Calculated properties

Q: What does r2SCAN meta-GGA give for BaU4Pt5 (Cmcm, no. 63)?
A: The atomic volume is 24 Å3/atom.

Q: What does HSE06 hybrid DFT give for Ruddlesden–Popper Ba3Sn2O7?
A: The atomic volume is 15 Å3/atom.

Q: What does r2SCAN meta-GGA give for LaTa2Ru3 (P6/mmm, no. 191)?
A: The atomic volume is 19 Å3/atom.

Q: What does r2SCAN meta-GGA give for cubic WC (non-spin-polarized)?
A: The atomic volume is 10 Å3/atom.
In the lab, WC (P-6m2) shows a volume of 10.32 Å³/atom (diffraction).